| crystal | space group | method | remark | formation energy [eV/atom] | experimental value |
|---|---|---|---|---|---|
| Ga2Al2Te3Se3 | P1 | PBEsol+D3(BJ) | doubtful: it includes the strain energy of another functional's geometry | -0.42 | - |
| tetragonal MgYPt₂ | P4/mmm, no. 123 | TM | doubtful: it includes the strain energy of another functional's geometry | -0.88 | - |
| hexagonal Mg₂MnNi₃ | P6₃/mmc, no. 194 | PET-OMat-S (machine-learned potential) | - | -0.20 | - |
| tetragonal YNi₄P₂ | P4₂/mnm, no. 136 | GGA-PBEsol | - | -0.91 | - |
| CdAt2 | R-3m | PET-MAD-S 1.6+D3(BJ) (machine-learned potential) | - | -0.70 | - |
| monoclinic tungsten diphosphide | - | GGA-PBEsol | - | -0.48 | - |
| tetragonal CsRbRuCl₄Br₂ | I4̄m2, no. 119 | AM05 | - | -1.33 | - |
| orthorhombic AuHg₂InS₄ | Pmn2₁, no. 31 | r²SCAN | - | -0.34 | - |
| tetragonal Ti₂Pt₂InSb | I4̄2d, no. 122 | HSE06 | - | -0.94 | - |
| cubic VCo₃Se₄ | P4̄3m, no. 215 | revTPSS | doubtful: it includes the strain energy of another functional's geometry | -0.25 | - |
| tetragonal MgV₂Rh₃ | P4/mmm, no. 123 | SevenNet-0 (machine-learned potential) | - | -0.45 | - |
| tetragonal Sc₃RuPt₂ | P4/mmm, no. 123 | r²SCAN | - | -1.15 | - |
| cubic Ni₁₂Zn₃Ge | Im3̄m, no. 229 | GGA-PBEsol | - | -0.17 | - |
| Mg2Zn6Se3STe4 | Fmm2 | HSE06 | - | -0.84 | - |
| WNi2Si3 | Pmc21 | r²SCAN | - | -0.37 | - |
| tetragonal Ta₃Ag₂ | I4/mmm, no. 139 | GGA-PBEsol | - | 0.11 | - |
| monoclinic ZrSn₃Te₄S₄ | P2/m, no. 10 | rev-vdW-DF2 | - | -0.52 | - |
| orthorhombic TiIr₅ | Cmmm, no. 65 | PET-OMAD-S (machine-learned potential) | - | -0.45 | - |
| hexagonal La₂GaAl₂Ge | P6̄m2, no. 187 | TM | doubtful: it includes the strain energy of another functional's geometry | -0.70 | - |
| NbAu | P4/mmm | r²SCAN | - | -0.14 | - |
| tetragonal MnAl₃ | P4₂/mnm, no. 136 | LDA | doubtful: it includes the strain energy of another functional's geometry | -0.20 | MnAl3 (phase not stated): formation enthalpy -15.3 kcal/mol (298 K) |
| orthorhombic InGa₂As₂Sb | Imm2, no. 44 | MS2 | doubtful: it includes the strain energy of another functional's geometry | -0.20 | - |
| orthorhombic Ti₃B₃N | Cmcm, no. 63 | HSE06 | doubtful: it includes the strain energy of another functional's geometry | -1.31 | - |
| BaSrCu2Ge6 | Amm2 | r²SCAN | - | -0.35 | - |
| monoclinic CaIn₃Bi₂ | C2/c, no. 15 | GGA-PBEsol | - | -0.25 | - |
| orthorhombic Rb₂SSe₂ | Cmc2₁, no. 36 | MS2 | doubtful: it includes the strain energy of another functional's geometry | -0.88 | - |
| orthorhombic Ag₃Sn | Cmcm, no. 63 | r²SCAN | - | 0.08 | Ag3Sn (Pmmn): formation enthalpy -18.8 kJ/mol (extrapolated from measurements at 327 to 427 K, at 298 K, by electromotive force measurements) |
| hexagonal NbPtCu | P6̄m2, no. 187 | BEEF-vdW | doubtful: it includes the strain energy of another functional's geometry | -0.34 | - |
| tetragonal Cs₂LiAgBr₃Cl | P4mm, no. 99 | GGA-PBEsol | - | -1.52 | - |
| monoclinic Pd₃AuCu₂Sn₈ | Pm, no. 6 | r²SCAN+D3(BJ)-ATM | doubtful: it includes the strain energy of another functional's geometry | -0.23 | - |
| orthorhombic ordered Si₀.₅Sn₀.₅ | Fmmm, no. 69 | rev-vdW-DF2 | doubtful: it includes the strain energy of another functional's geometry | 0.28 | - |
| tetragonal Ta₂Ni₃ | P4/nmm, no. 129 | HSE06 | doubtful: it includes the strain energy of another functional's geometry | -0.29 | - |